r2SCAN meta-GGA run on ScMnCuPt in F-43m finished: frequency of the lowest Γ-point optical mode (negative values denote imaginary frequencies) = 93.26 cm⁻¹
HSE06 hybrid DFT run on As2PbSi in I-42d finished: E_form = 0.01 eV/atom
SG4 run on InLaMgSc in F-43m finished: E_form = -0.32 eV/atom
GGA-PBEsol run on PSiTa in P4/nmm, at the lattice parameters of TaSiAs finished: resistivity ρ at 300 K = 48.4 μΩ-cm
r2SCAN meta-GGA run on F6GaK2Li in Fm-3m finished: ρ_calc = 3.597 g/cm^3, average nearest-neighbor distance = 2.100 angstrom, cell parameter a = 7.918 angstrom, average Ga-site bond length (6 nearest neighbors) = 1.907 angstrom [expt.: a = 7.97 Å (powder X-ray diffraction)]
optB88-vdW run on Ba2F6Pb in Immm, (010) plane strained biaxially by -0.8% finished: atomic volume = 18.7 Å³ per atom
GGA-PBEsol run on CdHg4Se2Te3 in Imm2, (010) plane strained biaxially by +0.5% (remark: without LO-TO splitting) finished: ω_max(Γ) = 169 cm⁻¹
DFT-LDA run on YNiSb in F-43m, -3.6% biaxial strain in the (001) plane finished: atomic volume = 18.9 Å³ per atom [expt.: unstrained YNiSb (F-43m): volume = 20.96 Å³/atom (diffraction)]
r2SCAN meta-GGA run on ordered Ba2Zn0.25Cd0.75 in C2/m finished: Zn–neighbour distance averaged over the 8 closest atoms = 3.561 angstrom, Cd–neighbour distance averaged over the 8 closest atoms = 3.607 angstrom
WC run on Cu2InGaSe4 in I-4 finished: E_form = -0.32 eV/atom
r2SCAN meta-GGA run on B6MoSc2 in P6/mmm finished: resistivity ρ at 300 K = 14.2 μΩ-cm
GGA-PBEsol run on AsRhSe in Pca21 finished: E_form = -0.63 eV/atom
PET-OMat-S (machine-learned potential) run on GaPdSrZn in R3m finished: Hill shear modulus = 17.31 GPa, Hill Young's modulus EH = 46.38 GPa, elastic stiffness constant C11 = 96.65 GPa, elastic stiffness constant C12 = 58.52 GPa, elastic stiffness constant C13 = 21.04 GPa, elastic stiffness constant C33 = 63.70 GPa
GGA-PBEsol run on B6MoTa3W2 in C2 finished: E_form = -0.68 eV/atom
GGA-PBEsol run on BiSn2Sr in P4/mmm (remark: without LO-TO splitting) finished: ω_max(Γ) = 141 cm⁻¹
AFQMC run on wurtzite SeZn in P63mc finished: cohesive energy = 2.882 eV/atom [expt.: SeZn (zincblende, F-43m): cohesive energy = 2.7 eV per atom]
r2SCAN+SOC run on Sr4ZnIn in P4/mmm finished: average DOS within approximately ±0.2 eV of the Fermi level = 0.767 states/eV per atom
GGA-PBEsol run on ordered LiCl0.5I0.5 in I-42d, (001) plane strained biaxially by +3% finished: frequency of the lowest Γ-point optical mode (negative values denote imaginary frequencies) = 58.48 cm⁻¹, direction-averaged optical dielectric constant = 3.012, zero-frequency electronic refractive index (directional average) = 1.736, linear birefringence (e-ray index minus o-ray index) = 0.004
r2SCAN+SOC run on GeHf2 in I4/mcm, uniaxial [110] strain of -0.5% finished: atomic volume = 19.1 Å³ per atom
HSE06 hybrid DFT run on Ag2Ga2SSeTe2 in C2, (001) plane strained biaxially by +1% finished: frequency of the lowest Γ-point optical mode (negative values denote imaginary frequencies) = 29.75 cm⁻¹
r2SCAN+rVV10 run on CdS2Se2Zn3 in Amm2 finished: mh* (harmonic average over directions) = 0.365 m_0
PET-OMat-S+D3(BJ) (machine-learned potential) run on CdMg2S2Se in R3m, at 2 gigapascals finished: atomic volume = 23.5 Å³ per atom
r2SCAN meta-GGA run on Mo3Nb2Ti in Cmmm finished: resistivity ρ at 300 K = 13.5 μΩ-cm
PBEsol+D3(BJ) run on Cd7Se5Te2 in R3m (remark: doubtful: the gap is so narrow that the bands may be crossed or inverted) finished: computed band gap = 0.09 eV
HSE12s run on GaGeMn2 in I4mm (remark: doubtful: it relaxed to a cell whose proportions differ from the given one's by over 8%) finished: magnetic moment = 2.15 Bohr magnetons per atom
r2SCAN+D3(BJ) run on cinnabar (HgS) in P3221 finished: lattice parameter c = 9.556 angstrom, ρ_calc = 8.000 g/cm^3, average nearest-neighbor distance = 2.388 angstrom, minimum first-shell coordination distance d_min of Hg = 2.388 angstrom, maximum first-shell Hg–neighbour separation r_max = 2.388 angstrom [expt.: c = 9.495 Å (α (cinnabar), X-ray diffraction), density = 8.187 g/cm³ (α (cinnabar))]
r2SCAN+D3(BJ) run on KNaYScS4 in P2/m (remark: doubtful) finished: average electron effective mass = 0.69 m_0
GGA-PBEsol run on AlAu6Ta in P4/mmm, at the lattice parameters of TaPt6Al finished: frequency of the lowest Γ-point optical mode (negative values denote imaginary frequencies) = 69.83 cm⁻¹
GGA-PBEsol run on D022 Al3Nb, (110)-plane biaxial strain: -2.4%, cell clamped out of plane finished: average DOS within approximately ±0.2 eV of the Fermi level = 0.153 states/eV per atom, Fermi velocity averaged over the Fermi surface = 2.936 10⁵ m/s, strain energy per atom = 21.28 meV atom⁻¹, avg. in-plane stress (+ = tension) = -9.617 GPa
PET-OMAD-S (machine-learned potential) run on Al4PAs2Sb in I-4 finished: E_form = -0.36 eV/atom
DFT-LDA run on AsGa5N4 in I-4m2, at the lattice parameters of Al5N4As finished: average DOS within approximately ±0.2 eV of the Fermi level = 0.077 states/eV per atom
HSE06 hybrid DFT run on Be4Pb2S3Se3 in P3m1 finished: computed band gap = 0.00 eV